Calculated properties

| Crystal | Space group | Case | Theory | Result | experiment |
|---|---|---|---|---|---|
| hexagonal TiCu | #187 | (0001) plane strained biaxially by -1.6% | DFT-PBEsol | lattice parameter a 2.613 Å; unit-cell edge length c 4.571 Å; density ρ 6.847 g/cm3; mean distance to the closest neighbouring atom 2.613 Å; shortest Cu–neighbor distance in the first coordination shell 2.613 Å; maximum first-shell Cu–neighbour separation r_max 2.738 Å | unstrained TiCu (amorphous): density = 6.25 g/cm³ |
| CsCl-type TmCd | #221 | - | DFT-PBEsol | lattice parameter a 3.699 Å; density ρ 9.229 g/cm3; mean distance to the closest neighbouring atom 3.204 Å | a = 3.66 Å |
| hexagonal Li9Sn4 | #194 | (0001) plane strained biaxially by -0.8% | DFT-PBE | lattice parameter a 4.707 Å; unit-cell edge length c 25.64 Å; density ρ 3.627 g/cm3; mean distance to the closest neighbouring atom 2.802 Å; shortest Sn–neighbor distance in the first coordination shell 2.689 Å; maximum first-shell Sn–neighbour separation r_max 3.321 Å | - |
| tetragonal V2Se5 | #139 | at 1.5 gigapascals | DFT-PBEsol | lattice parameter a 6.367 Å; unit-cell edge length c 11.18 Å; density ρ 3.639 g/cm3; mean distance to the closest neighbouring atom 2.281 Å; shortest Se–neighbor distance in the first coordination shell 2.226 Å; maximum first-shell Se–neighbour separation r_max 2.322 Å | - |
| orthorhombic CuGaAsBr | #24 | - | DFT-PBE | lattice parameter a 5.818 Å; b lattice parameter 5.942 Å; unit-cell edge length c 11.38 Å; density ρ 4.863 g/cm3; mean distance to the closest neighbouring atom 2.436 Å; shortest As–neighbor distance in the first coordination shell 2.352 Å | - |
| hexagonal Ga2SeS | #187 | - | PBE+D3(BJ) | lattice parameter a 3.680 Å; unit-cell edge length c 15.67 Å; density ρ 4.527 g/cm3; mean distance to the closest neighbouring atom 2.406 Å | - |
| monoclinic IrPdNi2Si4 | #6 | (010) plane strained biaxially by -1% | DFT-PBEsol | lattice parameter a 5.205 Å; b lattice parameter 3.448 Å; unit-cell edge length c 5.838 Å; density ρ 8.374 g/cm3; mean distance to the closest neighbouring atom 2.325 Å; shortest Ni–neighbor distance in the first coordination shell 2.268 Å | - |
| monoclinic Ge4SSeTe2 | #6 | - | rev-vdW-DF2 | lattice parameter a 4.459 Å; b lattice parameter 4.012 Å; unit-cell edge length c 11.39 Å; density ρ 5.353 g/cm3; mean distance to the closest neighbouring atom 2.582 Å; β angle of the conventional unit cell 90.66 degrees | - |
| Pb4Mg4S7Se | Cm | -0.5% biaxial strain in the (100) plane | DFT-PBEsol | lattice parameter a 16.64 Å; b lattice parameter 8.597 Å; unit-cell edge length c 5.981 Å; density ρ 4.773 g/cm3; mean distance to the closest neighbouring atom 2.566 Å; shortest Mg–neighbor distance in the first coordination shell 2.435 Å | - |
| monoclinic MgCd3S2Se2 | #8 | - | DFT-PBEsol | lattice parameter a 13.90 Å; b lattice parameter 4.187 Å; unit-cell edge length c 7.230 Å; density ρ 4.679 g/cm3; mean distance to the closest neighbouring atom 2.529 Å; β angle of the conventional unit cell 100.1 degrees | - |
| orthorhombic MnNF | #31 | - | DFT-PBEsol | lattice parameter a 2.855 Å; b lattice parameter 9.616 Å; unit-cell edge length c 4.597 Å; density ρ 4.629 g/cm3; mean distance to the closest neighbouring atom 1.844 Å; shortest F–neighbor distance in the first coordination shell 1.942 Å | - |
| Cu2GaAlO4 | Pnnm | - | DFT-PBEsol | lattice parameter a 5.054 Å; b lattice parameter 11.36 Å; unit-cell edge length c 2.910 Å; density ρ 5.723 g/cm3; mean distance to the closest neighbouring atom 1.874 Å; shortest Ga–neighbor distance in the first coordination shell 1.978 Å | - |
| In2GaAlS6 | R3 | R3 order with 100% unlike pairs | DFT-PBEsol | lattice parameter a 6.329 Å; unit-cell edge length c 16.91 Å; density ρ 4.404 g/cm3; mean distance to the closest neighbouring atom 2.420 Å | - |
| rhombohedral RuCoNi2Si8 | #166 | - | DFT-PBE | lattice parameter a 3.848 Å; unit-cell edge length c 38.31 Å; density ρ 5.092 g/cm3; mean distance to the closest neighbouring atom 2.346 Å; shortest Si–neighbor distance in the first coordination shell 2.298 Å; maximum first-shell Si–neighbour separation r_max 2.926 Å | - |
| cubic BaSrMnWO6 | #216 | - | DFT-PBEsol | lattice parameter a 8.073 Å; density ρ 7.067 g/cm3; mean distance to the closest neighbouring atom 2.131 Å; shortest O–neighbor distance in the first coordination shell 1.927 Å; maximum first-shell O–neighbour separation r_max 2.109 Å | - |
| Ga3PAs2 | Cm | -1.2% uniaxial strain along [001] | DFT-PBE | lattice parameter a 14.91 Å; b lattice parameter 4.003 Å; unit-cell edge length c 9.430 Å; density ρ 4.778 g/cm3; mean distance to the closest neighbouring atom 2.423 Å; shortest Ga–neighbor distance in the first coordination shell 2.378 Å | - |
| trigonal MgZn3O4 | #156 | (0001) plane strained biaxially by -3.6% | DFT-PBEsol | lattice parameter a 3.134 Å; unit-cell edge length c 21.46 Å; density ρ 5.173 g/cm3; mean distance to the closest neighbouring atom 1.949 Å; shortest O–neighbor distance in the first coordination shell 1.932 Å; maximum first-shell O–neighbour separation r_max 1.961 Å | - |
| AlSc2Ga3N6 | P3m1 | +2% uniaxial strain along [0001] | DFT-PBEsol | lattice parameter a 3.036 Å; unit-cell edge length c 14.99 Å; density ρ 5.689 g/cm3; mean distance to the closest neighbouring atom 2.133 Å; shortest Ga–neighbor distance in the first coordination shell 2.126 Å; maximum first-shell Ga–neighbour separation r_max 2.163 Å | - |
| rhombohedral In2CS | #160 | (0001) plane strained biaxially by +1% | DFT-PBEsol | lattice parameter a 3.833 Å; unit-cell edge length c 19.72 Å; density ρ 5.435 g/cm3; mean distance to the closest neighbouring atom 2.277 Å; shortest C–neighbor distance in the first coordination shell 2.153 Å; maximum first-shell C–neighbour separation r_max 2.249 Å | - |
| tetragonal TiZr3O8 | #139 | - | DFT-r2SCAN | lattice parameter a 5.023 Å; unit-cell edge length c 10.04 Å; density ρ 5.894 g/cm3; mean distance to the closest neighbouring atom 2.145 Å; shortest Ti–neighbor distance in the first coordination shell 2.130 Å; maximum first-shell Ti–neighbour separation r_max 2.130 Å | - |
| InAlN2 | P3m1 | +2.25% uniaxial strain along [1-100] | DFT-PBEsol | lattice parameter a 3.354 Å; unit-cell edge length c 5.417 Å; density ρ 5.424 g/cm3; mean distance to the closest neighbouring atom 1.955 Å; shortest Al–neighbor distance in the first coordination shell 1.870 Å; maximum first-shell Al–neighbour separation r_max 2.012 Å | - |
| Y2Si2O7 | P21/m | - | DFT-PBE | lattice parameter a 5.096 Å; b lattice parameter 8.122 Å; unit-cell edge length c 7.406 Å; density ρ 3.960 g/cm3; mean distance to the closest neighbouring atom 1.738 Å; β angle of the conventional unit cell 108.8 degrees | a = 5.036, b = 8.065, c = 7.327 Å (single crystal, single-crystal X-ray diffraction, on the paper's own axes); Y2Si2O7 (phase not stated): density = 4.06 g/cm³ |
| ferruccite (NaBF4) | Cmcm | -0.5% biaxial strain in the (100) plane | DFT-PBEsol | lattice parameter a 6.851 Å; b lattice parameter 6.140 Å; unit-cell edge length c 6.816 Å; density ρ 2.544 g/cm3; mean distance to the closest neighbouring atom 1.553 Å; shortest F–neighbor distance in the first coordination shell 1.403 Å | NaBF4 (Cmcm): a = 6.837, b = 6.262, c = 6.792 Å (diffraction, on the paper's own axes); unstrained NaBF4 (orthorhombic, Cmcm): density = 2.47 g/cm³ |
| hexagonal TiCoSi | #189 | - | DFT-PBEsol | lattice parameter a 5.956 Å; unit-cell edge length c 3.683 Å; density ρ 5.939 g/cm3; mean distance to the closest neighbouring atom 2.390 Å | - |
| rhombohedral Sc2O3 | #167 | -2% uniaxial strain parallel to [1-100] | DFT-PBEsol | lattice parameter a 5.243 Å; unit-cell edge length c 14.21 Å; density ρ 4.006 g/cm3; mean distance to the closest neighbouring atom 2.044 Å; shortest Sc–neighbor distance in the first coordination shell 2.044 Å; maximum first-shell Sc–neighbour separation r_max 2.190 Å | unstrained Sc2O3 (Ia-3): density = 3.88 g/cm³ |
| Ga5AlSb6 | C222 | - | DFT-PBE | lattice parameter a 6.219 Å; b lattice parameter 18.65 Å; unit-cell edge length c 6.221 Å; density ρ 5.090 g/cm3; mean distance to the closest neighbouring atom 2.692 Å; shortest Al–neighbor distance in the first coordination shell 2.697 Å | - |
| hexagonal BiTaSe4 | #187 | - | PBE+D3(BJ) | lattice parameter a 3.557 Å; unit-cell edge length c 13.24 Å; density ρ 8.078 g/cm3; mean distance to the closest neighbouring atom 2.754 Å | - |
| trigonal MgCd5O6 | #157 | - | DFT-PBEsol | lattice parameter a 6.153 Å; unit-cell edge length c 5.598 Å; density ρ 6.174 g/cm3; mean distance to the closest neighbouring atom 2.094 Å | - |
| tetragonal GaAl2F9 | #123 | -1% uniaxial strain parallel to [110] | DFT-PBEsol | lattice parameter a 3.702 Å; unit-cell edge length c 11.07 Å; density ρ 3.226 g/cm3; mean distance to the closest neighbouring atom 1.832 Å; shortest Ga–neighbor distance in the first coordination shell 1.851 Å; maximum first-shell Ga–neighbour separation r_max 1.925 Å | - |
| rhombohedral Ta4Nb3C7 | #166 | (0001) plane strained biaxially by +1.5% | DFT-PBEsol | lattice parameter a 3.189 Å; unit-cell edge length c 53.28 Å; density ρ 11.54 g/cm3; mean distance to the closest neighbouring atom 2.228 Å; shortest C–neighbor distance in the first coordination shell 2.218 Å; maximum first-shell C–neighbour separation r_max 2.250 Å | - |
| rhombohedral YSc2Al2N5 | #160 | - | DFT-PBE | lattice parameter a 3.148 Å; unit-cell edge length c 38.18 Å; density ρ 4.602 g/cm3; mean distance to the closest neighbouring atom 2.190 Å; shortest Al–neighbor distance in the first coordination shell 2.133 Å; maximum first-shell Al–neighbour separation r_max 2.145 Å | - |
| TaWS4 | - | sheet | DFT-PBEsol | lattice parameter a 3.232 Å; b lattice parameter 5.614 Å; mean distance to the closest neighbouring atom 2.416 Å; z_max − z_min of the atomic positions 3.126 Å | - |